Within HSE06@PBE, Na2LiAg2F5 in Imm2 (at a pressure of 12 GPa) is found to have a theoretical energy gap of 2.6 eV. La4BiSb in Cmcm was studied in DFT-PBE, where its E_form equals -0.8 eV per atom. Ti4WC5 in R-3m ((0001) biaxial strain, ε = -0.8%) was studied in DFT-PBE, where its electronic DOS in a window of about ±0.2 eV centered on the Fermi energy equals 0.234 states/eV per atom, its E_strain equals 2.447 meV per atom and its average in-plane stress (σxx + σyy)/2 (tensile > 0) equals -4.758 GPa. Within DFT (LDA), ordered Sn0.5Si0.5O2 in P321 is found to have a softest optical mode frequency at q = 0 (negative if unstable) of -105.2 cm^-1. Within DFT-PBE, Mo3NiC2 in P63/mmc is found to have a length of lattice vector a of 3.014 angstrom and a c-axis length of 18.10 angstrom. Within DFT (LDA), Zn3S2Se in P3m1 is found to have a theoretical minimum direct band gap of 1.814 eV. GaAlO3 in Cm was studied in RPBE (remark: doubtful: it includes the strain energy of another functional's geometry), where its E_form equals -2.1 eV per atom. Within PET-OMAD-S (machine-learned potential), cubic dimagnesium stannide (remark: without LO-TO splitting) is found to have a highest-frequency Γ mode without LO–TO splitting of 210 cm^-1. In experiments on it, the highest zone-centre phonon is 221 cm⁻¹ (antifluorite, ceramic, 300 K, Raman spectroscopy). Nb6WC2N5 in P3m1 (ε_biax = +1.5% in the (0001) plane, all other strains zero) was studied in DFT-PBEsol (remark: doubtful), where its E_strain equals 11.26 meV per atom. Within DFT-r2SCAN, ScLuF6 in P2/m (on the lattice of YLuF6) is found to have a softest optical mode frequency at q = 0 (negative if unstable) of -95.25 cm^-1, a mean electronic dielectric constant ε∞ of 2.444 and an isotropically averaged refractive index n(λ → ∞) of 1.563. BaBiO2Cl in Cmcm (on the lattice of PbBiO2Cl) was studied in DFT (LDA) (remark: without LO-TO splitting), where its highest-frequency Γ mode without LO–TO splitting equals 590 cm^-1. Within WC, HfVN2 in P4/mmm (remark: doubtful) is found to have a spin polarization P close to the Fermi level of 36.19 % and a largest on-site spin moment of 0.798 Bohr magnetons. Hf2TiSe4Te2 in P3m1 ((0001) biaxial strain, ε = +0.8%) was studied in r²SCAN+D3(BJ), where its strain along the (0001) plane normal equals -0.368 %. Ni3Sn2Sb2 in C2/m was studied in DFT-PBE, where its electronic DOS in a window of about ±0.2 eV centered on the Fermi energy equals 0.401 states/eV per atom. Within DFT-PBEsol, wurtzite ZnO in P63mc is found to have a softest optical mode frequency at q = 0 (negative if unstable) of 87.62 cm^-1. Within DFT (LDA), α-mercury(II) sulfide is found to have a volume of 22 Å³ per atom. When HgS (P3221) is measured, the volume is 23.55 Å³/atom (diffraction).